First-principles data

Task: estimate the DFT-r2SCAN result for FeAl₆Si₂ (space group P-62m, #189).
Answer: largest atomic moment 1.00 μB, magnetisation 0.00 T, size of the spin polarisation at Fermi level 0.00 % and lead of parallel spins over the best other order -13 meV per magnetic atom

Task: estimate the DFT-r2SCAN result for the (111) surface of MgCu2 (space group Fd-3m).
Answer: adsorption energy of whole H2O in r2SCAN -0.77 eV

Q: What does DFT-r2SCAN give for the (211) surface of La3Al (space group Pm-3m)?
A: The surface energy is 0.89 J/m2.

Q: What does r2SCANh give for Sr7MgNb16O32 (space group Cm)?
A: The net moment is 0.00 μB/atom.

Q: What does r2SCAN+rVV10 give for clinopyroxene ZnSiO₃ (space group C2/c, #15)?
A: The net moment is 0.00 μB/atom.

Task: estimate the DFT-r2SCAN result for Ag3AsO4 (space group P-43n).
Answer: energy of formation -0.74 eV/atom
When it is measured, the formation enthalpy is -634 kJ/mol, or -0.821 eV per atom (at 298 K).

Task: estimate the DFT-r2SCAN result for the (010) surface of Zn8MoTe7O32 (space group C2).
Answer: surface energy 0.69 J/m2

Q: What does r2SCAN+rVV10 give for the (0001) surface of KZnSb (space group P63/mmc) (remark: about 2.4 eV more on a face of like energy)?
A: The semilocal electron affinity is 0.42 eV and the semilocal ionisation energy is 1.50 eV.